Calculated properties

crystal; symmetry; system; theory; remark; result; experiment
PbSnS3; R3m; -; rev-vdW-DF2; -; mean atomic volume 25 Å³ per atom; -
ScInN2; R-3m; -; PBE; -; formation enthalpy -0.8 eV/atom; -
AlIn2GaAs2Bi2; Pmm2; on the lattice of AlIn2GaAs2Sb2; PBEsol+D3(BJ); -; computed E_gap 0.0 eV; -
platinum; Fm-3m; at 4 GPa; r2SCAN; -; "lattice parameter a 3.925 angstrom; density 21.43 g/cc; mean nearest-neighbour distance 2.776 angstrom; shortest Pt–neighbor distance in the first coordination shell 2.776 angstrom; longest Pt–neighbour distance in the first coordination sphere 2.776 angstrom; ΔV/V -1.401 %"; "Pt (fcc, Fm-3m) at ambient pressure: a = 3.92 Å; Pt (native platinum, Fm-3m) at ambient pressure: density = 21.45 g/cm³"
Pd6AlBBi; P-6; -2.4% uniaxial strain along [0001]; revTPSS; -; computed E_gap 0.0 eV; -
Ti2RuCu; P2_1/m; -; rev-vdW-DF2; -; density of states N(E) averaged over approximately EF ± 0.2 eV 0.820 states/eV per atom; -
CuAu-ordered GaP0.5As0.5; P-4m2; +1% biaxial strain in the (001) plane; RPBE; -; computed direct band gap 0.819 eV; GaP0.5As0.5 (alloy, F-43m): smallest direct gap = 2.04 eV (polycrystal, 1e+17 carriers per cm³, 300 K, electroreflectance)
Ga3PAsSb; Imm2; -; PBE; -; mean atomic volume 25 Å³ per atom; -
K3VO3F2; Fmm2; -; r2SCAN; -; net spin moment 0.0 Bohr magnetons per atom; -
Au4In7Sn; P-43m; -; LDA; -; density of states N(E) averaged over approximately EF ± 0.4 eV 0.306 states/eV per atom; -
In2SeS; P-6m2; at 0.5 GPa; r2SCAN+D4; -; computed direct band gap 0.828 eV; -
ordered ReSe0.5Te1.5; P3m1; -; rev-vdW-DF2; -; formation enthalpy 0.2 eV/atom; -
BaSrHf2O6; Fm-3m; -1% biaxial strain in the (111) plane; r2SCAN; -; computed direct band gap 4.114 eV; -
V3Ni2Si3; Cmcm; -; PBE; -; formation enthalpy -0.5 eV/atom; -
alpha-AuTi3; Pm-3m; -; PBEsol; -; computed E_gap 0.0 eV; AuTi3 (A15, Pm-3n): band gap = 0 eV (a metal, no gap)
LaLuSc2O6; P-3m1; -; MACE-MPA-0 (machine-learned potential); -; "single-crystal elastic constant C44 80.01 GPa; νH 0.314; isotropic aggregate VP 6.208 km/s; transverse wave speed cT in a polycrystalline solid 3.233 km/s; Debye temperature derived from elastic moduli 444.9 K"; -
siderite (iron carbonate); R-3c; spins ferromagnetic; r2SCAN; doubtful: it includes the strain energy of another functional's geometry; formation enthalpy -1.4 eV/atom; FeCO3 (R-3c): formation enthalpy = -740.6 kJ/mol (298 K)
rock-salt titanium nitride; Fm-3m; +1.5% uniaxial strain along [111]; GFN1-xTB (tight binding); -; "strain energy 1.985 meV/atom; uniaxial normal stress (compression negative) 3.925 GPa"; -
Li3OCl; Pm-3m; +1.5% biaxial strain in the (111) plane; LDA; -; computed direct band gap 4.601 eV; -
ordered Ge0.0625Si0.9375; Amm2; +1.5% biaxial strain in the (010) plane, other dimensions held; optB88-vdW; doubtful; electron effective mass 0.28 m_e; -
Hf2NbO6; P-3m1; -; PW91; doubtful: the average over energy may be far from the value at the Fermi level itself, and can even change the other way; density of states N(E) averaged over approximately EF ± 0.2 eV 0.699 states/eV per atom; -
Cd6ZnS7; I-4m2; -2% biaxial strain in the (110) plane; LDA; -; computed direct band gap 1.008 eV; -
KLiTa2O6; Pmm2; -; LDA; doubtful: it includes the strain energy of another functional's geometry; formation enthalpy -3.0 eV/atom; -
PdPtCo2O4; C2/m; -; PBE; -; "shortest Pt–neighbor distance in the first coordination shell 2.004 angstrom; longest Pt–neighbour distance in the first coordination sphere 2.004 angstrom"; -
HfTa3Si4; Pm; -; LDA; -; "density 11.40 g/cc; mean nearest-neighbour distance 2.495 angstrom; lattice parameter a 6.478 angstrom; unit cell dimension b 3.751 angstrom; c 9.997 angstrom; conventional unit-cell parameter β 90.06 °"; -
ruthenium tetroxide; C2/c; -; GLLB-SC; -; computed direct band gap 3.887 eV; -
spinel cadmium ferrite; Fd-3m; -; LDA; not the ground state; net spin moment 1.4 Bohr magnetons per atom; -
CoGe2; Cmce; +1% uniaxial strain along [010]; PBEsol; -; "lattice parameter a 10.73 angstrom; unit cell dimension b 5.653 angstrom; c 5.587 angstrom; density 8.002 g/cc; mean nearest-neighbour distance 2.446 angstrom; shortest Co–neighbor distance in the first coordination shell 2.440 angstrom"; unstrained CoGe2 (face-centered orthorhombic): density = 7.5 g/cm³
KCd4P3; R-3m; -1.5% biaxial strain in the (0001) plane; HSEsol; -; computed E_gap 0.7 eV; -
GaInO3; R-3c; -; PBE; -; mean atomic volume 11 Å³ per atom; GaInO3 (P63/mmc): volume = 11.42 Å³/atom (diffraction)
zinc metastannate; R32; +1% biaxial strain in the (0001) plane; PBEsol+D3; -; computed direct band gap 1.100 eV; unstrained ZnSnO3 (R-3): band gap = 3.7 eV (powder, optical absorption)
RuGe2; Cmce; -1% biaxial strain in the (001) plane; PET-MAD-S 1.6 (machine-learned potential); -; mean atomic volume 16 Å³ per atom; -